Simulation summary

compound & symmetry & case & functional & remark & cell volume per atom [A^3/atom] & expt. \\
\hline
Ba$_2$MgIrO$_6$ & Fm$\bar{3}$m & pressurized to 20 GPa & GGA-PBE & not the ground state & 12.1 & - \\
Hf6Mn16Si7 & Fm-3m & - & GGA-PBE & - & 13.4 & - \\
ordered NiGe$_{0.5}$Si$_{0.5}$ & P2$_1$/m & ε$_{biax}$ = -1.2% in the (001) plane & GGA-PBEsol & - & 12.3 & - \\
Na$_6$SbBi & P$\bar{6}$m2 & ε_[1$\bar{1}$00] = -0.5%, uniaxial & PET-MAD-S 1.6 (machine-learned potential) & - & 29.8 & - \\
LaScO3 & P63/mmc & - & GGA-PBEsol & - & 14.8 & LaScO3 (Pnma): volume 13.31 Å³/atom (diffraction) \\
BaMgHfTiO$_6$ & F$\bar{4}$3m & - & GGA-PBE & - & 13.3 & - \\
Rb4AgFeF8 & C2/m & -1% uniaxial strain along [010] & GGA-PBEsol & not the ground state & 18.2 & - \\
Y2AsPSe8 & I-4m2 & - & LAK & - & 29.5 & - \\
κ-Co3AlC & Pm-3m & - & r²SCAN & - & 10.0 & - \\
rutile TiO$_2$ & P4$_2$/mnm & ε_[100] = +2%, uniaxial & PET-OMat-S (machine-learned potential) & - & 10.8 & unstrained TiO2 (P42/mnm): volume 10.39 Å³/atom (diffraction) \\
IrCo & Pm & - & GGA-PBE & - & 12.9 & - \\
MgMnZnN$_3$ & Cc & ε$_{biax}$ = +2.4% in the (100) plane & GGA-PBE & - & 12.1 & - \\